Simulation summary

| crystal | symmetry | system | method | remark | V/N [Å^3/atom] | experiment |
|---|---|---|---|---|---|---|
| antifluorite Na2S | Fm-3m | +0.8% biaxial strain in the (001) plane | RPBE | - | 25.5 | unstrained Na2S (Fm-3m): volume 23.39 Å³/atom (diffraction) |
| fcc Ni | - | - | LAK | - | 11.2 | volume 10.94 Å³/atom (diffraction) |
| LaNiBN | P4/nmm | - | GGA-PBE | - | 13.1 | volume 13.29 Å³/atom (diffraction) |
| cubic perovskite KNiF3 | - | - | optB88-vdW | doubtful | 12.7 | - |
| trigonal Ta2NbMoCo8 | No. 156 | +2.4% isotropic strain within the (0001) plane | PET-OMat-S (machine-learned potential) | - | 12.9 | - |
| SnGeO4 | P321 | at 0.5 GPa | rigid-ion Morse (force field) | - | 22.9 | - |
| trigonal WSTe | No. 164 | - | PBE+D3(BJ) | - | 20.7 | - |
| rhombohedral ordered In1.5Ga0.5O3 | No. 146 | -1.5% isotropic strain within the (0001) plane | PET-OMat-S (machine-learned potential) | - | 12.2 | - |
| Cd3BiPAs2 | P-6m2 | - | PET-MAD-S 1.6 (machine-learned potential) | - | 30.1 | - |
| orthorhombic AlBNP | No. 25 | - | GGA-PBE | - | 11.3 | - |
| Cs2ClI | R-3m | - | RPBE | - | 57.4 | - |
| trigonal ZrNbN2 | No. 156 | - | PET-OMAD-S (machine-learned potential) | - | 11.1 | - |